Computed values

formula & symmetry & case & functional & remark & calculated smallest direct gap [eV] & measured \\
\hline
2H-AlP & - & (10$\bar{1}$0) surface plane, 13.4-Å-thick slab & HSE06 & - & 2.692 & bulk AlP (F-43m): smallest direct gap 3.62 eV (experimental value from Madelung's handbook) \\
ordered MoTe$_{0.5}$S$_{1.5}$ & Cm & ultrathin sheet, 1 monolayer & PBE0@PBE & - & 2.674 & - \\
ordered GeS$_{0.5}$Se$_{0.5}$ & Pmc2$_1$ & ultrathin sheet, 3-layer-thick film & SCAN & - & 1.260 & bulk GeS0.5Se0.5 (alloy, Pnma): smallest direct gap 1.38 eV (polarised absorption and photoreflectance) \\
InGaO$_3$ & R$\bar{3}$ & (0001) surface plane, 9.4-Å-thick slab & PBEsol & - & 1.911 & bulk InGaO3 (β-Ga2O3 type, C2/m): band gap 3.3 eV (approximate) \\
ordered Mg$_{0.25}$Zn$_{0.75}$O & P3m1 & - & HSE06@PBE & - & 2.883 & Mg0.25Zn0.75O (alloy, wurtzite, P63mc): band gap 3.8 eV (film, 300 K, optical absorption) \\
MgSiSb$_2$ & Pna2$_1$ & (010) surface plane, 9.0-Å-thick slab & HSE06@PBE & - & 1.489 & - \\
ordered Ga$_{0.5}$Al$_{0.5}$N & P3m1 & - & PBE0@PBE & - & 4.871 & - \\
ordered GeS$_{0.2}$Se$_{0.4}$Te$_{0.4}$ & Cm & (010) surface plane, 6.0-Å-thick slab & PBEsol & doubtful: the cell's symmetry or starting geometry may have kept it from a lower structure & 0.636 & - \\
TiO$_2$ & P6$_2$22 & (10$\bar{1}$1) surface plane, 3.9-Å-thick slab & PBEsol+U & - & 2.870 & bulk TiO2 (anatase, I41/amd): smallest direct gap 3.98 eV (experiment quoted from earlier work) \\
ScGe2SbSe5 & P3m1 & sheet, 1 layer & rev-vdW-DF2 & - & 0.770 & - \\
wurtzite ZnS & P6$_3$mc & (11$\bar{2}$0) surface plane, 7.7-Å-thick slab & PBE & - & 2.651 & bulk ZnS (2H, P63mc): band gap 3.91 eV (2 K, gap at Gamma) \\
α-quartz GeO2 & P3221 & (0001) surface, 11.4 Å film & PBE & - & 3.630 & bulk GeO2 (hexagonal, quartz type, P3121): band gap 6.6 eV \\
ordered In$_{0.5}$Al$_{0.5}$N & I$\bar{4}$2d & - & PBEsol & - & 1.237 & In0.5Al0.5N (alloy, wurtzite, P63mc): optical gap 2.56 eV (film, sputtered on sapphire, degenerate n-type 10^20-10^21 cm-3, Burstein-Moss shifted) \\
NaAgClBr & R3m & (11-20) surface, 8.3 Å film & HSE06 & - & 3.786 & - \\
α-GeSe & Pnma & ultrathin sheet, 3-layer-thick film & HSE06 & - & 1.471 & GeSe (Pnma): smallest direct gap 1.52 eV (nanostructure, 4 layers, diffuse reflectance) \\
cubic GaP & - & (110) surface plane, 11.6-Å-thick slab & PBEsol & - & 1.636 & bulk GaP (zincblende, F-43m): smallest direct gap 2.8 eV (0 K) \\
α-GeTe & R3m & (11-20) surface, 4.2 Å film & HSE06@PBE & - & 1.229 & - \\
SiO2 & - & (001) film, about 9 Å thick, with S for the outermost O & HSEsol & - & 4.101 & - \\
LiGaAsI & R3m & (11$\bar{2}$0) surface plane, 8.3-Å-thick slab & PBE & - & 1.371 & - \\
SnGeSi & Cm & (010) surface plane, 8.4 Å slab, dangling bonds saturated with H & HSE06 & - & 1.847 & - \\
Sr$_2$OS & R$\bar{3}$m & (11$\bar{2}$0) surface plane, 5.9-Å-thick slab & HSE06@PBE & - & 2.527 & - \\
HfZrS4 & P2/m & sheet, 2 layers & HSE06@PBE & - & 2.008 & - \\
ZnSnN$_2$ & R3m & (11$\bar{2}$0) surface plane, 6.8-Å-thick slab & PBE & - & 0.296 & - \\
antifluorite Na$_2$Se & - & - & HSE06@PBE & - & 2.947 & - \\
pyrite-type RuS$_2$ & Pa$\bar{3}$ & (001) surface plane, 8.4-Å-thick slab & HSE06 & - & 1.962 & bulk RuS2 (Pa-3): smallest direct gap 1.85 eV \\
3R-MoS2 & R3m & sheet, 2 layers & LDA & - & 1.680 & - \\
YScInN$_3$ & I4mm & (110) surface plane, 9.5-Å-thick slab & PBEsol & - & 0.706 & - \\
ordered Si$_{0.5}$Ge$_{0.5}$ & Cm & (010) surface plane, 6.0 Å slab, dangling bonds saturated with H & GLLB-SC & - & 2.180 & - \\
ordered Sc$_{0.75}$Al$_{0.25}$N & C2/m & - & LDA & - & 1.259 & - \\
In$_5$AlN$_6$ & P31m & - & PW91 & - & 0.330 & - \\
AlN & - & slab model of the (110) surface, thickness of about 11 Å, with substitution of the outermost Al by In & PBEsol & - & 0.417 & - \\
InGa2Al2As5 & Imm2 & (010) surface, 6.1 Å film & LDA & doubtful: the gap is so narrow that the bands may be crossed or inverted & 0.585 & - \\